DFT results

Crystal & Space group & experiment & Functional & Average volume per atom [Å3/atom] \\
\hline
Pb$_3$(B$_3$O$_7$)(NO$_3$) & Pnma, no. 62 & volume = 13.46 Å³/atom (293 K, diffraction) & MS2 & 13.6 \\
HfAu & P4/nmm, no. 129 & - & revPBE+D3 & 18.8 \\